DFT results

Crystal, Symmetry, System, Theory, Calculated smallest direct gap [eV], experiment
paraelectric LiNbO₃, R3̄c, -, RPBE, 2.657, "LiNbO3 (R3c): smallest direct gap 4.0 eV (single crystal, 298 K, direct transition)"
Cd₃Se₅Zn₂, R3m, +1% (112̄0) biaxial strain, PBEsol, 0.458, "Cd0.6Zn0.4Se (alloy, hexagonal wurtzite, P63mc): band gap 2.2 eV (film, 300 K, optical transmission)"
Ge₂SbScTe₅, P3m1, -, r²SCAN+rVV10, 0.420, -
MoSSe₃W, P3m1, -, LDA (VWN), 0.976, -
cubic K2SiF6, Fm-3m, "+1.6% uniaxial strain along [001], other dimensions held", HSE06@PBE, 9.357, "unstrained K2SiF6 (Fm-3m): optical gap 9.6 eV (powder, 7.3 K, exciton peak in synchrotron VUV luminescence excitation spectrum)"
TlGaZr2O6, Amm2, -, r²SCAN, 2.771, -
InN₂Sc, P4/mmm, "+1% [110] uniaxial strain, lateral dimensions fixed", GW (G0W0@PBE), 1.125, -
BaFeH₆Zn, F4̄3m, -, PBE, 1.404, -
AlAs₃Ga₃Sb, Cm, -, HSE06@PBE, 1.050, -
O₄SiTi, F4̄3m, at p = 1.5 GPa, GW (G0W0@PBE), 7.187, -
CaMg2Sb2, P-3m1, -1.2% uniaxial strain along [1-100], GW (G0W0@PBE), 2.109, -
TlRbH2, P4/mmm, -, HSE06, 1.699, -